formula	symmetry	system	functional	remark	result	measured
AlAg	No. 65	-	r2SCAN	doubtful	density of electronic states g(E) within roughly 0.2 eV on either side of the Fermi level 0.320 states/eV per atom	-
C4HN5	No. 14	+1.5% uniaxial deformation along [100], cell otherwise fixed	evGW0@r²SCAN	-	calculated Eg 7.30 eV	-
ordered Bi2Se1.5Te1.5	No. 160	+2.4% axial strain in the [11-20] direction	rev-vdW-DF2	-	strain energy per atom 2.873 meV/atom; uniaxial tensile stress (negative in compression) 1.200 GPa	-
Ba2Zn2PAsO	Cm	-	PBEsol	doubtful	hole effective mass mh* harmonically averaged over directions 0.389 m_e	-
Ge2Sb2Se5	P-3m1	+0.5% uniaxial strain along [1-100]	rev-vdW-DF2	-	a-axis lattice constant 4.022 Å; lattice parameter c 32.64 Å; calculated density 5.707 g/cm3; average nearest-neighbor distance ⟨dNN⟩ 2.775 Å; shortest Ge–X distance (X in the first shell) 2.647 Å; distance from germanium to the furthest atom in its first coordination sphere 2.834 Å	-
half-Heusler LiInSn	F-43m	-	PBEsol	-	a-axis lattice constant 6.668 Å; calculated density 5.388 g/cm3; average nearest-neighbor distance ⟨dNN⟩ 2.887 Å	a = 6.676 Å (powder, diffraction)
C11H7N	No. 4	at a pressure of 3 GPa	HSE06+D3	-	distance from nitrogen to the furthest atom in its first coordination sphere 1.156 Å; volume change -15.89 %	-
ordered PbS0.25Te0.75	No. 166	-	r2SCAN	-	hole effective mass mh* harmonically averaged over directions 0.158 m_e	-
La2Na2SbCl5	No. 139	at a pressure of 0.5 GPa	TASK	-	calculated Eg 0.79 eV	-
PdCo5	No. 164	-	EAM (force field)	-	elastic stiffness constant C44 53.74 GPa; Voigt-Reuss-Hill Poisson ratio ν_VRH 0.351; longitudinal acoustic velocity (polycrystalline average) 5.250 km/s; polycrystalline shear wave velocity 2.514 km/s; Debye temperature (elastic) 368.4 K	-
Mn3Si	Fm-3m	-	PBEsol	doubtful	volume per atom 10.8 A^3/atom	volume 11.67 Å³/atom (diffraction)
Cr3MoNbC2	No. 8	-1% axial strain in the [001] direction	HSE06	-	strain energy per atom 0.592 meV/atom; uniaxial tensile stress (negative in compression) -1.772 GPa	-
orthorhombic perovskite ZrCaO3	-	at a pressure of 12 GPa	HSE06	-	calculated Eg 5.83 eV	-
Y5O7	No. 12	+3% axial strain in the [010] direction	PBEsol	-	volume per atom 13.6 A^3/atom	-
ordered Hf0.5Ti0.5O2	No. 6	-	r2SCAN	-	hole effective mass mh* harmonically averaged over directions 1.280 m_e; isotropic shear modulus μ (Hill approximation) 91.90 GPa; VRH Young's modulus 243.0 GPa; Voigt-Reuss-Hill Poisson ratio ν_VRH 0.322; longitudinal acoustic velocity (polycrystalline average) 6.696 km/s	-
V2Ru4ZnSi	P4/nmm	+4.5% biaxial strain in the (100) plane	r2SCAN	doubtful	strain energy per atom 64.68 meV/atom	-